Simulation summary

## ordered InSb0.375P0.125As0.5 [#160]
RPBE results
remark: doubtful: it includes the strain energy of another functional's geometry
enthalpy of mixing ΔH_mix from the R3m end members In2PAs and In2SbAs: 10.10 meV/atom

## ε-InSe, 2D form, 2-layer stack
DFT-LDA results
calculated energy band gap: 0.91 eV
experiment: InSe (P-6m2): optical gap 1.9 eV (film, 2 layers, 300 K, photoluminescence)

## ordered PbSe0.5S0.5 [#123]
DFT (PBE) results
calculated energy band gap: 0.36 eV
experiment: PbSe0.5S0.5 (alloy, Fm-3m): band gap 0.33 eV (300 K)

## Ta [#229]
DFT (PBEsol) results
average DOS within approximately ±0.2 eV of the Fermi level: 1.302 states/eV per atom
average Fermi velocity: 6.134 10⁵ m/s

## VTaC2 [P4/mmm], W substituting for V, 25% W
DFT (PBEsol) results
average DOS within approximately ±0.4 eV of the Fermi level: 0.484 states/eV per atom

## anticotunnite Na2S, (001) surface, thickness t = 12.5 Å
HSE06@PBE results
valence band maximum below the vacuum level: 4.66 eV

## L12 AuPd3 [#221]
PET-MAD-S 1.6 (machine-learned potential) results
Voigt–Reuss–Hill shear modulus: 38.07 GPa
Young's modulus (Voigt–Reuss–Hill average): 105.7 GPa
mixing energy relative to Au and Pd in the Fm-3m structure: -36.11 meV/atom

## Ta2NbVO10 [Pm]
AM05 results
remark: doubtful: it includes the strain energy of another functional's geometry
enthalpy of mixing ΔH_mix from the Pm end members Ta3NbO10 and NbV3O10: 10.80 meV/atom

## Mn2CaP2 [#164]
DFT (r2SCAN) results
net spin moment: 0.95 Bohr magnetons per atom

## AlGa2PAs2 [#156], tin substitutional on arsenic (next to 4 Ga), substitution level 1/8
DFT (PBEsol) results
remark: doubtful: it includes the strain energy of another functional's geometry
substitutional energy: 1.56 eV

## Al2CS [#156], (11-20) surface, thickness t = 3.4 Å
HSE06@PBE results
electron affinity (EA): 3.11 eV

## W2MoTeS3Se2, sheet
HSE06@PBE results
remark: doubtful
valence band maximum below the vacuum level: 5.16 eV

## RbBr [#221]
RPBE results
calculated smallest valence-to-conduction band gap at the same k-point: 4.957 eV
experiment: RbBr (rock salt, Fm-3m): band gap 7.2 eV (mostly low-temperature values)

## ordered In0.5Ga0.5S [#186]
DFT-LDA results
electron band mass: 0.13 m_0

## WNiPbSrO6 [#216]
hybrid DFT (HSE06) results
remark: doubtful: it includes the strain energy of another functional's geometry
enthalpy of mixing ΔH_mix from the Fm-3m end members Pb2NiWO6 and Sr2NiWO6: -0.179 meV/atom

## ordered Ta0.5Nb1.5VN3 [#189], (10-10) surface, thickness t = 13.0 Å
MS2 results
workfunction: 4.20 eV

## MgZnO2 [Amm2], under -0.5% of biaxial strain in the (10-10) plane
DFT (PBEsol) results
unit-cell parameter a: 4.260 Å
cell length b: 3.458 Å
length of lattice vector c: 6.056 Å

## CdAg2 [#71], (010) surface, thickness t = 8.3 Å
DFT (PBE) results
average DOS within approximately ±0.2 eV of the Fermi level: 0.359 states/eV per atom

## 2D layered Cs3Sb2I9
LAK results
remark: doubtful: it includes the strain energy of another functional's geometry
E_f: -1.19 eV/atom

## Ni3Pd2Co [#38], (010) surface, thickness t = 5.6 Å
MACE-MPA-0 (machine-learned potential) results
surface energy γ: 1.86 J m⁻²

## AlTi2Si2Ge [#5]
DFT (PBE) results
remark: doubtful: it includes the strain energy of another functional's geometry
enthalpy of mixing ΔH_mix from the Fdd2 end members TiSiGe and TiAlSi: -9.143 meV/atom

## GaInO3 [#148]
DFT (r2SCAN) results
remark: doubtful: it includes the strain energy of another functional's geometry
E_f: -1.93 eV/atom

## CoSi, (110) thin film, about 10 Å thick, with iridium in place of the outermost cobalt
DFT (PBE) results
average DOS within approximately ±0.2 eV of the Fermi level: 0.483 states/eV per atom
spin polarization near EF: 7.37 %
maximum atom-resolved spin moment: 0.649 Bohr magnetons

## CdCl2-type MnCl2, 2D form, 2-layer stack
rev-vdW-DF2 results
remark: not the ground state
calculated energy band gap: 1.48 eV

## CdGeN2 [#156], (11-20) surface, thickness t = 9.8 Å
PET-OMat-S (machine-learned potential) results
surface energy γ: 0.46 J m⁻²

## HfO2 [P42/nmc]
HSE06@PBE results
calculated energy band gap: 6.40 eV
experiment: HfO2 (monoclinic, P21/c): band gap 5.7 eV

## Al2InP3 [#156]
WC results
calculated energy band gap: 1.17 eV

## ordered Al0.625In0.375P0.375As0.25Sb0.375 [#6]
mBJ results
harmonic mean of the directional hole effective masses: 0.246 m_0

## thortveitite-type In2Ge2O7 [#12], (110) surface, thickness t = 10.6 Å
optB86b-vdW results
valence band maximum below the vacuum level: 7.57 eV

## HgGeSe2 [Pmn21], (100) surface, 3.9 Å film
DFT (PBEsol) results
mean nearest-neighbour distance: 2.484 Å
film thickness t from the outermost nuclear positions: 3.178 Å
minimum interatomic distance: 2.382 Å

## ordered K0.4Na0.6Cl [#139]
DFT (r2SCAN) results
harmonic mean of the directional hole effective masses: 2.356 m_0
Voigt–Reuss–Hill shear modulus: 12.77 GPa
Young's modulus (Voigt–Reuss–Hill average): 32.15 GPa
c11: 37.20 GPa
c12: 20.22 GPa

## TiN, (001) surface, thickness t = 19.1 Å
DFT (PBE) results
mean nearest-neighbour distance: 2.088 Å
film thickness t from the outermost nuclear positions: 17.10 Å
minimum interatomic distance: 1.984 Å